Crystal	Symmetry	System	Functional	Remark	Volume [Å³ per atom]	experiment
β-molybdenum digermanide	-	-	SevenNet-l3i5 (machine-learned potential)	-	15.4	MoGe2 (Pnma): volume = 15.65 Å³/atom (diffraction)
KAgGeF$_6$	F$\bar{4}$3m, #216	-	DFT (PBE)	-	17.5	-
TaMoCo$_6$	P4/mmm, #123	-	DFT (PBEsol)	-	11.4	-
Zr$_2$WAlN$_4$	Cm, #8	-	DFT (PBEsol)	-	10.9	-
InBAl$_2$P$_4$	P3m1, #156	-	GFN1-xTB (tight binding)	-	20.3	-
atokite (Pd$_3$Sn)	-	+1% uniaxial strain along [111]	rev-vdW-DF2	-	16.2	unstrained Pd3Sn (Pm-3m): volume = 15.71 Å³/atom (diffraction)
WTiO$_4$	I$\bar{4}$m2, #119	+3% biaxial strain in the (001) plane	DFT (LDA)	-	11.0	-
Zr2CuSe4	Fd-3m	-	DFT (PBEsol)	-	22.4	-
RuNiCuAl$_3$	Amm2, #38	-	PET-OMat-S (machine-learned potential)	-	12.9	-
trinickel boride	Pnma, #62	-1.2% uniaxial strain along [010]	DFT (PBEsol)	-	9.1	unstrained Ni3B (Pnma): volume = 9.48 Å³/atom (293 K, diffraction)
beta-divanadium nitride	-	-	PET-OMAD-S (machine-learned potential)	-	10.2	-
SnSi$_6$Ge$_7$	R3, #146	-0.8% biaxial strain in the (0001) plane	PET-OMat-S (machine-learned potential)	-	22.6	-
LiNbSe3	R-3c	at 4 GPa	DFT (PBEsol)	-	20.8	-
tantalum hemicarbide	R$\bar{3}$m, #166	-	DFT (r2SCAN)	-	13.9	Ta2C (P-3m1): volume = 13.77 Å³/atom (293 K, diffraction)
tungsten disulfide	P6$_3$/mmc, #194	+2.4% biaxial strain in the (0001) plane	optB86b-vdW	-	18.7	unstrained WS2 (P63/mmc): volume = 17.68 Å³/atom (diffraction)
In$_5$ScN$_6$	P31m, #157	-	DFT (r2SCAN)	-	15.4	-
Sc$_5$YN$_6$	C2/m, #12	-	DFT (PBEsol)	-	11.7	-
InAlN$_2$	R3m, #160	at 6 GPa	revPBE	-	13.0	-
sylvanite (AuAgTe$_4$)	-	-	DFT (r2SCAN)	-	29.4	volume = 27.81 Å³/atom (diffraction)
Ga$_2$Al$_5$BN$_8$	P3m1, #156	-	SevenNet-0 (machine-learned potential)	-	10.3	-
LiSbO$_2$	P3m1, #156	at 2 GPa	PET-MAD-S 1.6+D3(BJ) (machine-learned potential)	doubtful: it relaxed to a cell whose proportions differ from the given one's by over 8%	15.2	-
sodium nitrate	R32, #155	-	DFT (PBE)	-	13.5	NaNO3 (R-3c): volume = 12.28 Å³/atom (diffraction)
LaH3	Fm-3m	-0.5% uniaxial strain along [110]	DFT (PBE)	-	10.8	-
cubic ScLaO$_3$	-	-	DFT (PBE)	-	13.5	ScLaO3 (Pnma): volume = 13.31 Å³/atom (diffraction)